Computed values

* stibioclaudetite (SbAsO3): r²SCAN+rVV10 volume 15.9 Å³ per atom [experimental value: volume = 16.22 Å³/atom (diffraction)]